DFT results

crystal & space group & case & functional & cell volume per atom [A^3/atom] & expt. \\
\hline
HfSiO4 & P-421m & at 2.5 GPa & GGA-PBEsol & 10.0 & HfSiO4 (I41/amd) at ambient pressure: volume = 10.73 Å³/atom (diffraction) \\
tin dioxide & P3₂21, no. 154 & - & SevenNet-0 (machine-learned potential) & 17.7 & SnO2 (P42/mnm): volume = 11.92 Å³/atom (diffraction) \\
Ba₂O₆SnTi & Pmm2, no. 25 & +1% (010) biaxial strain & GGA-PBE & 14.3 & - \\
AlB2-type niobium diboride & P6/mmm, no. 191 & uniaxial [11̄00] strain of +1.5% & GGA-PBE & 9.3 & - \\
Al₃AsP₂ & P3m1, no. 156 & uniaxial [11̄00] strain of +1.5% & GFN1-xTB (tight binding) & 21.6 & - \\
cubic strontium stannate & - & under 4 GPa pressure & GGA-PBE & 13.4 & SrSnO3 (Pnma) at ambient pressure: volume = 13.13 Å³/atom (diffraction) \\
GeSiSn & P3m1, no. 156 & uniaxial [112̄0] strain of -3% & GGA-PBEsol & 25.2 & - \\
ordered ZnS₀.₅Te₀.₅ & P3m1, no. 156 & - & GGA-PBEsol & 23.5 & - \\
Mo₄Ta₃Ti & Cmm2, no. 35 & -0.5% (010) biaxial strain & PET-OMat-S (machine-learned potential) & 16.7 & - \\
Si3GeO8 & R-3 & +3% biaxial strain in the (0001) plane & rigid-ion Morse (force field) & 8.4 & - \\
SSe₂TeTi₂ & Cm, no. 8 & - & PBE+D3(BJ) & 21.3 & - \\
InGa3As4 & P1 & Cm order with 42% unlike pairs & GGA-PBEsol & 24.2 & - \\